Simulation summary

We ran DFT-PBEsol on Al6PdY2 (P-3m1, no. 164) and found that its average volume per atom is 18.7 Å^3/atom.

When Cd4S3Se (P3m1) is calculated with TPSS, the average volume per atom is 27.0 Å^3/atom.

When PdTa (P4/nmm, no. 129) (-3% biaxial strain in the (001) plane) is calculated with DFT-PBEsol, the average volume per atom is 15.8 Å^3/atom.

We ran DFT (r2SCAN) on CaBi2ZrO6 (R3) and found that its average volume per atom is 15.1 Å^3/atom.

When monoclinic nitrogen dioxide (at 6 GPa) is calculated with HSE06+D3, the average volume per atom is 10.2 Å^3/atom. When NO2 (P21/c) at ambient pressure is measured, the volume is 13.54 Å³/atom (228 K, diffraction).

We ran EAM (force field) on CoNi4Pd (P2/m, no. 10) and found that its average volume per atom is 11.7 Å^3/atom.

We ran hybrid DFT (HSE06) on Ti3Mo2Rh (P4/mmm) and found that its average volume per atom is 15.2 Å^3/atom.

We ran DFT (r2SCAN) on GaAl3N4 (R-3m) (-2% biaxial strain in the (0001) plane) and found that its average volume per atom is 8.2 Å^3/atom.